Compound  Symmetry  Case  Method  Volume [Å³/atom]  experiment
SrCo2ZrO6  P4/mmm  at 9 GPa  DFT (PBEsol)  9.6  -
tetragonal PbGeSi4N8  I-4  -  PET-OMat-S (machine-learned potential)  11.2  -
WMoS4  P-6m2  at 6 GPa  PBE+D3(BJ)  16.0  -
trigonal ordered Hg0.625Zn0.375S0.875Se0.125  P3m1  -  DFT (PBE)  24.8  -
cubic In2O  Pn-3m  -  PET-MAD-S 1.6 (machine-learned potential)  20.7  -
TaNbC  P3m1  +1.2% uniaxial strain along [1-100]  DFT (PBE)  14.1  -
hexagonal AgAl  P-6m2  +0.8% isotropic strain within the (0001) plane  DFT (PBE)  17.1  unstrained AgAl (R-3m): volume 17.18 Å³/atom (diffraction)
orthorhombic NiGe  Pnma  -  PET-OMAD-S (machine-learned potential)  13.1  volume 13.40 Å³/atom (diffraction)
2H-GaSb  -  +0.5% isotropic strain within the (0001) plane  DFT (r2SCAN)  28.9  -
monoclinic HfSSe  C2/m  at 6 GPa  PET-MAD-S 1.6+D3(BJ) (machine-learned potential)  21.0  -
Cs4IrPtF12  P-3m1  -  DFT (PBE)  20.4  -
tetragonal Hf2Ta3Nb2C7  I4mm  -  MACE-MPA-0 (machine-learned potential)  11.6  -
trigonal ordered Mg0.5Cd0.5Se  P3m1  -  DFT (PBE)  28.4  -
tetragonal TiSnO4  I-4m2  -  DFT (PBE)  13.1  -
tetragonal Zn3Ge2  P4/mbm  -  DFT (PBE)  18.2  -
HgF2  Fm-3m  -  DFT (LDA)  13.6  volume 14.17 Å³/atom (diffraction)